Simulation summary

Crystal & Space group & Case & Functional & Remark & Result & expt. \\
\hline
Mg5HfAu6 & P-1, triclinic & neutral hafnium on the magnesium site (HfMg) (site 1 of 3), 24-atom supercell, elemental reference states & LDA & doubtful: it includes the strain energy of another functional's geometry & E_f 0.39 eV & - \\
Y2ZnIn & P4/mmm & (110) surface, 12.7 Å film & EV93 & - & work function Φ 3.26 eV & - \\
Ba2PdCuP2 & P-6m2, hexagonal & neutral interstitial oxygen (O_{i}), 24-atom supercell, elemental reference states & MACE-MPA-0 (machine-learned potential) & - & E_f -3.06 eV & - \\
HgSn3SbAs & P21/m & (010) surface, 8.2 Å film & PBEsol & - & surface energy per unit area 0.46 J/m² & - \\
Sc3O (11-20) surface & P6_322, hexagonal & film thickness 5.6 Å & PBEsol & - & work function Φ 3.01 eV & - \\
Ba3SiCl2 (100) surface & Immm, orthorhombic & film thickness 9.4 Å & r²SCAN & - & electron affinity (EA) 1.87 eV & - \\
TiS3 & P21/m & Sr substituting for Ti, 1 in 8 & LDA & - & calculated largest Eg near the Fermi energy 0.340 eV; calculated ε(lowest unoccupied) − ε(highest occupied) 0.340 eV & undoped TiS3 (P21/m): band gap 0.9 eV (77 K, photocurrent spectroscopy) \\
MnCr2GeTe6 & R3, rhombohedral & - & MGGAC & - & average DOS within approximately ±0.4 eV of the Fermi level 0.309 states/eV per atom; spin polarization ratio near the Fermi energy 58.87 %; maximum site-projected spin moment 3.898 μB & - \\